Simulation summary

MnP-type NiSi (Pnma), -2.4% biaxial strain in the (010) plane | PBEsol (remark: doubtful) | E$_{strain}$: 7.308 meV atom⁻¹
ReSSe, 2D sheet | PBEsol | lowest optical phonon frequency at Γ (imaginary shown as negative): 152.2 cm^-1
PtSi (F-43m) | LDA | average volume per atom: 19.1 Å3/atom [expt.: PtSi (Pnma): volume = 14.79 Å³/atom (diffraction)]
hexagonal close-packed palladium | r2SCAN | N(E) within ~0.2 eV of E$_F$: 2.189 states/eV per atom | mean carrier speed at the Fermi energy: 2.601 10⁵ m/s